DFT results

| formula | space group | system | method | remark | result | lab value |
|---|---|---|---|---|---|---|
| RuTiAgO₆ | Cmmm | (100) face | r2SCAN meta-GGA | - | vacuum work function 6.92 eV | - |
| MnP-type RhSb | - | - | r2SCAN meta-GGA | - | elastic shear modulus 64 GPa; elastic modulus (E) 167 GPa | - |
| AlRhCoGe₂ | P3m1 | - | r2SCAN meta-GGA | - | net spin moment 0.00 Bohr magnetons per atom | - |
| Al₄Ga₃SbAs₆ | R3 | - | HSE06 hybrid DFT | - | V/N 23.7 Å³ per atom | - |
| Cu₅KSi₃ | Cmcm | (131) face | DFT (PBEsol) | - | E_surf 1.08 J/m² | - |
| Al₂Mg₂Se₅ | R3̄m | - | HSE06 hybrid DFT | - | calculated minimum direct band gap 2.13 eV; calculated band gap including spin-orbit coupling 1.99 eV | - |
| NiMnAs | P6̄2m | - | r2SCAN meta-GGA | - | largest site-resolved magnetic moment 3.80 Bohr magnetons; spontaneous magnetization 0.00 T; magnitude of the spin polarization at the Fermi level 0.00 %; FM stabilisation energy against the most favourable competing order -23 meV per magnetic atom | - |
| MgNi2 | P63/mmc | - | r2SCAN meta-GGA | the magnetic order is undecided | net spin moment 0.24 Bohr magnetons per atom | - |
| ZrHfN₂IBr | P2₁/m | - | G0W0 with the Wannier-Mott model (from r2SCAN) | with the binding by the Wannier-Mott model | calculated Eg^opt (G0W0+BSE) 3.05 eV | - |
| BaSr2BiIBr2 | P4/mmm | (100) surface | r2SCAN meta-GGA | - | E_surf 0.26 J/m² | - |
| rutile TiO₂ | P4₂/mnm | - | r2SCAN+U | - | E_form -3.29 eV per atom | formation enthalpy -943.9 kJ/mol (298 K, CODATA review of thermochemical data) |
| Cu₂SiSe₂S | Cc | - | r2SCAN meta-GGA | - | V/N 19.4 Å³ per atom | - |
| BeZnGa2As2Te2 | P2 | (102) surface | r2SCAN meta-GGA | - | E_surf 0.54 J/m² | - |
| VO | C2/m | - | r2SCAN+U | - | calculated band-gap energy 0.00 eV | - |
| Ga₃In₁₆Sb₂₅ | P3m1 | no spin | r2SCAN+rVV10 | - | theoretical density 5.79 g/cc; crystal binding energy relative to isolated atoms 2.90 eV per atom; total DOS at the Fermi energy 0.053 per eV per atom | - |
| Y₃SrGe₄ | Pmmn | (001) face | r2SCAN meta-GGA | - | vacuum work function 2.24 eV | - |
| ordered MgTe₀.₇₅Se₀.₂₅ | P4̄m2 | - | r2SCAN+rVV10 | - | elastic shear modulus 14 GPa; elastic modulus (E) 37 GPa | - |
| Si₁₂C₁₁ | C222 | - | r2SCAN meta-GGA | - | E_form -0.25 eV per atom | - |
| Ba4LaO5 | I4 | - | r2SCAN meta-GGA | - | elongation of the crystal's equilibrium form 1; ECS flatness 1.01; proportion of the equilibrium particle surface occupied by the dominant facet type 54 %; weighted surface energy γ̄ (Wulff shape) 0.44 J/m²; formation energy at a particle size of 5 nm -2.755 eV per atom; sphericity Ψ of the equilibrium particle shape 0.88 | - |
| Cs₃AsSe₄ | Pnma | - | HSE06+D3 | - | E_form -1.01 eV per atom | - |
| IrAl₁₆Ga₇In₈O₄₈ | P1 | - | HSE06 hybrid DFT | - | calculated band gap including spin-orbit coupling 2.01 eV; theoretical density 5.06 g/cc; energy above the convex hull of competing phases 111 meV atom⁻¹ | - |
| Pt₂NiTi | P4/mmm | - | r2SCAN meta-GGA | - | net spin moment 0.00 Bohr magnetons per atom | - |
| AlIn₂Mg₄CuAgLiS₁₀ | P1 | - | r2SCAN's harmonic phonons | - | band-gap ZPR (fixed lattice, r2SCAN phonons) -198 meV; electron–phonon band gap shift at room temperature from r2SCAN phonons, excluding thermal expansion -340 meV | - |
| CsAs₃O₆ | P1̄ | - | HSE06 hybrid DFT | - | V/N 20.6 Å³ per atom | - |